When orthorhombic Cu3PAs in Pmm2 is calculated with DFT (PBE), the heat of formation is 0.2 eV per atom.

When ScVS2Se2 in P3m1 is calculated with PBE+D3(BJ), the heat of formation is -1.0 eV per atom.

We ran PET-OMat-S (machine-learned potential) on rhombohedral Pt3CoAl4 in R3 and found that its heat of formation is -0.9 eV per atom.

When MnCoAl2 in P4/mmm is calculated with DFT (r2SCAN) (remark: doubtful: it includes the strain energy of another functional's geometry), the heat of formation is -0.4 eV per atom.

We ran r²SCAN+D3(BJ) on NaSr2SiI in P4mm (remark: doubtful: it includes the strain energy of another functional's geometry) and found that its heat of formation is -0.7 eV per atom.

When AgZnN in P63/mmc is calculated with PBE+D3(BJ), the heat of formation is 0.5 eV per atom.

We ran PBE+D3(BJ) on rhombohedral KBiO2 in R-3m and found that its heat of formation is -1.4 eV per atom.

We ran DFT (r2SCAN) on orthorhombic ordered Ge0.5Si0.5O2 in Cmmm (remark: doubtful: it includes the strain energy of another functional's geometry) and found that its heat of formation is -2.3 eV per atom.

When wurtzite indium antimonide in P63mc is calculated with DFT (LDA) (remark: doubtful: it includes the strain energy of another functional's geometry), the heat of formation is -0.1 eV per atom. Measurements on InSb (F-43m) find a formation enthalpy of -7.44 kcal/mol, or -0.161 eV/atom (298 K).

When trigonal Hg2Zn4Se3Te3 in P3m1 is calculated with SevenNet-l3i5 (machine-learned potential), the heat of formation is -0.4 eV per atom.

We ran SevenNet-l3i5 (machine-learned potential) on ReRu in Pm-3m and found that its heat of formation is 0.2 eV per atom.

When tetragonal BaPr2MnS5 in I4/mcm is calculated with DFT (PBE), the heat of formation is -2.0 eV per atom.

When tetragonal ordered Mg0.75Zn0.25O in P4/mmm is calculated with MACE-MPA-0 (machine-learned potential), the heat of formation is -2.5 eV per atom.

When ZnTe in F-43m is calculated with rSCAN, the heat of formation is -0.6 eV per atom. Experimentally, it has a formation enthalpy of -119.3 kJ/mol (298 K).

When tetragonal CdSbInS4 in I-4 is calculated with DFT (PBE) (remark: doubtful: it includes the strain energy of another functional's geometry), the heat of formation is -0.4 eV per atom.

When tetragonal HgZn2SeTe2 in I-4m2 is calculated with PET-OMat-S (machine-learned potential), the heat of formation is -0.4 eV per atom.

When In2GaAlP4 in P3m1 is calculated with PET-OMat-S (machine-learned potential), the heat of formation is -0.3 eV per atom.

When Sc8Zr3Fe4 in Fm-3m is calculated with DFT (PBE), the heat of formation is 0.0 eV per atom.

We ran PET-OMAD-S (machine-learned potential) on alpha-silicon nitride and found that its heat of formation is -1.3 eV per atom. In experiments on it, the formation enthalpy is -828.7 kJ/mol (powder, 298.15 K, fluorine combustion calorimetry).

When rhombohedral HgSnBi2 in R3m is calculated with PET-MAD-S 1.6 (machine-learned potential), the heat of formation is 0.1 eV per atom.

When orthorhombic Ba2LuNi3O7 in Pmmm is calculated with PBE+U, the heat of formation is -2.2 eV per atom.

When L12 TiZn3 is calculated with DFT (PBEsol), the heat of formation is -0.2 eV per atom.

When monoclinic Zn3MoN4 in P21 is calculated with WC, the heat of formation is -0.3 eV per atom.

When monoclinic ordered Sn0.25Ge0.375Si0.375 in Cm is calculated with vdW-DF2, the heat of formation is 0.1 eV per atom.